Computed values

Zr₂Nb₃N₅ (R3̄m), external pressure of 4.5 GPa | revPBE (remark: doubtful) | electronic DOS in a window of about ±0.2 eV centered on the Fermi energy 0.457 states/eV per atom
ordered WSe₀.₂₅Te₁.₇₅ (P3m1) | GGA-PBE (remark: doubtful) | hole effective mass m_h* harmonically averaged over directions 1.244 m_0
löllingite (FeAs₂) | GGA-PBEsol | lattice parameter a 5.244 Å | b-axis lattice constant 5.906 Å | c 2.841 Å | theoretical density 7.765 g/cc | avg. NN distance r_NN 2.327 Å [measured: a = 5.291, b = 5.987, c = 2.88 Å (powder XRD, on the paper's own axes), density 7.38 g/cm³]
Ti₂NiCu (P2₁/m), [001] axis strained uniaxially by +0.75% | DFT-LDA | V/N 13 Å³/atom